DFT-r2SCAN run on NiSi2 in Pnnm finished: mean density of states in a window of roughly ±0.4 eV centred on E_F = 0.299 states/eV per atom
DFT-r2SCAN run on orthorhombic Ga3GeNa4 in No. 25 finished: V/N = 26.3 Å3/atom
DFT-r2SCAN run on Ir6LiAl5 in Cmmm, +0.5% uniaxial strain along [001] finished: mean density of states in a window of roughly ±0.4 eV centred on E_F = 0.184 states/eV per atom, tension-positive uniaxial stress = 1.693 GPa
PBEsol+DMFT run on Ta2RuCo3 in R-3m finished: calculated E_g = 0.00 eV
PBEsol+D3(BJ) run on orthorhombic ordered AlP0.5As0.5 in No. 31, [010] axis strained by +2.4%, remaining dimensions unchanged finished: calculated direct gap E_g,dir = 1.578 eV
PET-OMat-S (machine-learned potential) run on monoclinic GaSe2Te2TlZn in No. 5 finished: bulk modulus = 26 GPa
PET-OMat-S (machine-learned potential) run on tetragonal Bi2Ga9Sn in No. 123 (remark: doubtful: it relaxed to a cell whose proportions differ from the given one's by over 8%; without LO-TO splitting) finished: highest optical phonon frequency at Γ = 113 cm^-1
DFT-r2SCAN run on tetragonal Na2Se4SiZn in No. 82, under 6 GPa finished: V/N = 21.6 Å3/atom
vdW-DF-cx run on In4AlPSb4 in R3m finished: ΔE_f = -0.06 eV per atom
DFT-PBEsol run on trigonal As2Ga3Sb in No. 164 finished: V/N = 20.2 Å3/atom
r²SCAN+SOC run on Y3Ga2PbGe in Cm finished: mean density of states in a window of roughly ±0.2 eV centred on E_F = 0.537 states/eV per atom
MS-PBEl run on La2Pd2Sn in P4/mbm finished: mean density of states in a window of roughly ±0.2 eV centred on E_F = 0.560 states/eV per atom
DFT-r2SCAN run on tetragonal BaO6SrTaZr in No. 131 finished: V/N = 14.0 Å3/atom
DFT-HSE06 run on Ba2CaB2Se6 in C2/m finished: unit-cell parameter a = 12.03 Å, lattice parameter b = 6.884 Å, lattice parameter c = 8.416 Å, density = 4.401 g/cm3, average nearest-neighbour interatomic distance = 2.293 Å, cell angle beta (conventional cell) = 118.7 degrees
DFT-HSE06 run on monoclinic Ba4NiPt in No. 12, same cell size and shape as Ba4PtPd finished: mean density of states in a window of roughly ±0.2 eV centred on E_F = 0.476 states/eV per atom
r²SCAN+SOC run on orthorhombic Ru7Ti2 in No. 69, +1.5% uniaxial deformation along [001] finished: mean density of states in a window of roughly ±0.2 eV centred on E_F = 1.206 states/eV per atom
r²SCAN+rVV10 run on cubic CoRu7 in No. 225 finished: mean density of states in a window of roughly ±0.2 eV centred on E_F = 0.967 states/eV per atom
MACE-MPA-0 (machine-learned potential) run on rhombohedral ordered NaTa0.5Nb0.5O3 in No. 146 finished: ΔE_f = -2.70 eV per atom
DFT-PBEsol run on monoclinic La4SbSnTe2 in No. 10 finished: mean density of states in a window of roughly ±0.2 eV centred on E_F = 0.355 states/eV per atom, Hill shear modulus = 29.75 GPa, aggregate Young's modulus Y (VRH) = 75.87 GPa, Hill-averaged Poisson ratio = 0.275, polycrystalline longitudinal sound velocity = 3.833 km/s, S-wave velocity of the polycrystalline material = 2.135 km/s
SG4 run on NiAs-type IrSn in No. 194, under 6 GPa finished: V/N = 18.6 Å3/atom [measured: IrSn (P63/mmc) at ambient pressure: volume 19.05 Å³/atom (diffraction)]
DFT-r2SCAN run on tetragonal Np2Se5 in No. 137 finished: calculated E_g = 0.00 eV
SevenNet-l3i5 (machine-learned potential) run on monoclinic KO8Se2V in No. 12 finished: Hill shear modulus = 16.20 GPa, aggregate Young's modulus Y (VRH) = 40.75 GPa, Hill-averaged Poisson ratio = 0.257, polycrystalline longitudinal sound velocity = 3.913 km/s, S-wave velocity of the polycrystalline material = 2.236 km/s, Θ_D (elastic) = 293.3 K
PET-OMat-S (machine-learned potential) run on tetragonal CoCr4Ta5 in No. 123 (remark: without LO-TO splitting) finished: highest optical phonon frequency at Γ = 282 cm^-1
HSE06+D3(BJ) run on C20H28Br2O4 in P21/c (remark: doubtful: the cell isn't fully relaxed) finished: V/N = 9.6 Å3/atom [measured: volume 9.72 Å³/atom (100 K, diffraction)]
DFT-r2SCAN run on orthorhombic Al2Lu3NY3 in No. 42 (remark: without LO-TO splitting) finished: highest optical phonon frequency at Γ = 412 cm^-1
optB88-vdW run on tetragonal Ag2Pd5Te in No. 107 finished: mean density of states in a window of roughly ±0.2 eV centred on E_F = 0.468 states/eV per atom
r²SCAN+SOC run on tetragonal BiNaSbZn in No. 139 finished: mean density of states in a window of roughly ±0.2 eV centred on E_F = 0.399 states/eV per atom
DFT-HSE06 run on tetragonal AuIrNi6 in No. 123 finished: ΔE_f = -0.07 eV per atom
DFT-PBEsol run on orthorhombic CoGdPbSi2 in No. 39, under 5 GPa finished: unit-cell parameter a = 6.161 Å, lattice parameter b = 6.011 Å, lattice parameter c = 9.558 Å, density = 8.999 g/cm3, average nearest-neighbour interatomic distance = 2.377 Å, shortest Gd–X distance (X in the first shell) = 2.866 Å
DFT-PBEsol run on NbMoRuCo in F-43m, +2.4% uniaxial strain along [111] finished: net spin moment = 0.03 μB per atom
DFT (LDA) run on TiMnTe4 in P-3m1, +3% biaxial strain in the (0001) plane finished: energy relative to the unstrained structure = 11.72 meV atom⁻¹, ⟨σ_∥⟩ (tension positive) = 2.502 GPa
rVV10 run on monoclinic C2H5Cl in No. 14, under 3 GPa finished: lowest optical-branch frequency at the BZ center (negative for an imaginary mode) = 53.59 cm^-1